GGA-PBEsol gives TaPt5 (C2/m, monoclinic) an atomic volume of 15 Å3/atom. In experiments on BaYAgTe3 (Cmcm), the volume is 31.42 Å³/atom (diffraction). GGA-PBEsol gives BaYAgTe3 (Cmcm) an atomic volume of 31 Å3/atom.